Simulation summary

Crystal, Symmetry, Case, Method, Remark, Cell volume per atom [A^3/atom], observed
barium thiosilicate (Ba₂SiS₄), Ama2, -, SevenNet-0 (machine-learned potential), -, 29, -
TiW₂CrN₄, P3m1, P3m1 order with 9% unlike pairs, r2SCAN, -, 10, -
VMnIr₂, P4/mmm, -, PBEsol, doubtful, 13, -
AgCuSe6, C2/m, -, rev-vdW-DF2, -, 24, -
B2 MgLa, -, -, LDA, -, 29, volume = 31.05 Å³/atom (diffraction)
Ba₂MgSe₂F₂, P4̄m2, -, SevenNet-0+D3(BJ) (machine-learned potential), -, 25, -
Cs₃ErV₂O₈, P3̄m1, -, r2SCAN, -, 19, -
Co₅Cu₂Al₇, P4/mmm, -, PBEsol, -, 12, -
V3Re3Sb2, R32, -, PBEsol, -, 15, -
YSc₂InP, P4/mmm, -, PBEsol, -, 24, -
ordered Mg₀.₂Hg₀.₂Zn₀.₆S, Imm2, -, r2SCAN, -, 21, -
Nb₄B₂SnSe, P6̄m2, -, MACE-MPA-0 (machine-learned potential), -, 16, -
Ir₆NiRu, Cmmm, +1.2% biaxial strain in the (001) plane, MACE-MPA-0 (machine-learned potential), -, 14, -
Cu2InAlO4, P2/m, +1% biaxial strain in the (100) plane, SevenNet-l3i5 (machine-learned potential), -, 12, -
BaAuAl, Pnma, -, PBEsol, -, 28, -
NaSrHfNbO₆, F4̄3m, -, B1WC, -, 13, -